Crystal, Space group, Case, observed, Theory, Remark, Result
Se, "P3_121, no. 152", -, "Se (amorphous): Young's modulus 10 GPa; Se (hexagonal, P3121): shear modulus 9.2 GPa (300 K, Voigt-Reuss-Hill average of measured single-crystal constants)", PBEsol+D3, -, GH 25.89 GPa; Young's modulus (Voigt–Reuss–Hill average) 63.77 GPa; single-crystal elastic constant C11 56.81 GPa; single-crystal elastic constant C12 15.71 GPa; single-crystal elastic constant C13 33.70 GPa
SnNbS4, "P-6m2, no. 187", -, -, PBEsol+SOC, -, N(E) within ~0.2 eV of EF 0.579 states/eV per atom
Cu2BaO2, "I4_1/amd, no. 141", -, -, r²SCAN, -, calculated minimum direct band gap 1.653 eV
InBr, -, two-dimensional crystal, -, GGA-PBE, -, CBM depth below vacuum 2.64 eV
SnGe3Si2N8, "Pm, no. 6", +4.5% [010]/[001] shear strain, -, GGA-PBE, -, effective mass of electrons 0.29 m_0
SnSi2O6, "C222, no. 21", -, -, PBE0@PBE, -, calculated energy gap 5.92 eV
TiHfO4, "Pc, no. 7", -1.6% equibiaxial strain in (001), -, GGA-PBEsol, without LO-TO splitting, highest Γ-point phonon frequency 790 cm⁻¹
NaGe2N3, Cmc21, -0.75% uniaxial strain along [010], -, GGA-PBE, -, minimum optical phonon frequency ω_min at the Γ point (imaginary modes negative) 146.5 cm⁻¹; ⟨ε∞⟩ 5.162; directionally averaged long-wavelength refractive index 2.272
Al4As3Sb, Cm, +3% biaxial strain in the (010) plane, -, GFN1-xTB (tight binding), -, volume per atom 23.4 Å3/atom
orthorhombic SrSnO3, Pnma, -, "a = 5.707, b = 8.064, c = 5.707 Å (diffraction, on the paper's own axes), density 6.56 g/cm³ (orthorhombic, powder, X-ray density)", GGA-PBE, -, a 5.819 angstrom; lattice parameter b 8.191 angstrom; c 5.785 angstrom; crystal density 6.127 g/cm3; nearest-neighbor distance averaged over all atoms 2.181 angstrom
Ge15Si, "P3m1, no. 156", -2.4% equibiaxial strain in (0001), -, GGA-PBE, -, volume per atom 22.8 Å3/atom
2H-NbS2, -, 6 GPa, -, rev-vdW-DF2, -, minimum optical phonon frequency ω_min at the Γ point (imaginary modes negative) 27.25 cm⁻¹
B2CS, "R3m, no. 160", 4.5 GPa, -, LDA, -, volume per atom 8.6 Å3/atom
AlGa2In2N5, "C222_1, no. 20", "ε_[010] = -1%, uniaxial", -, GGA-PBE, -, effective mass of electrons 0.11 m_0
Zn3Sb2, "Pn-3m, no. 224", 4.5 GPa, -, WC, -, volume per atom 23.0 Å3/atom
C15 HfZn2, Fd-3m, -, -, GGA-PBEsol, without LO-TO splitting, highest Γ-point phonon frequency 288 cm⁻¹
cubic pyrochlore Ta2Pb2O7, -, -, -, GGA-PBE, -, formation energy per atom -2.27 eV atom⁻¹
InGa2Al2Sb5, R3m, -, -, PET-OMat-S (machine-learned potential), -, "single-crystal elastic constant C44 22.28 GPa; isotropic Poisson ratio (VRH) 0.259; empirically predicted hardness HV 3.709 GPa; polycrystalline longitudinal elastic wave velocity vl 3.944 km s⁻¹; speed of sound (shear waves, polycrystal) 2.249 km s⁻¹; Debye temperature (elastic) 236.0 K"
CdCu2SiSe4, "I-4, no. 82", "ε_[001] = +1%, uniaxial", -, GGA-PBEsol, -, average transverse strain -0.399 %
GeSb2Te4, -, two-dimensional crystal, -, WC, -, ionization energy 4.97 eV
mu-Nb6Co7, R-3m, +3% biaxial strain in the (0001) plane, -, GGA-PBEsol, -, a 4.952 angstrom; c 25.13 angstrom; crystal density 9.053 g/cm3; nearest-neighbor distance averaged over all atoms 2.487 angstrom; shortest Nb–X distance (X in the first shell) 2.562 angstrom; distance from niobium to the furthest atom in its first coordination sphere 3.138 angstrom
Ag5As, "R32, no. 155", +0.8% equibiaxial strain in (0001), -, PBE+D3, doubtful: it includes the strain energy of another functional's geometry, strain energy per atom -0.168 meV/atom
CuBiBr2I2, P2/m, at 1.5 GPa, -, PBE+D3(BJ), -, volume per atom 29.9 Å3/atom
Cu2NbYSi4, "P4mm, no. 99", -, -, GGA-PBEsol, -, N(E) within ~0.2 eV of EF 0.299 states/eV per atom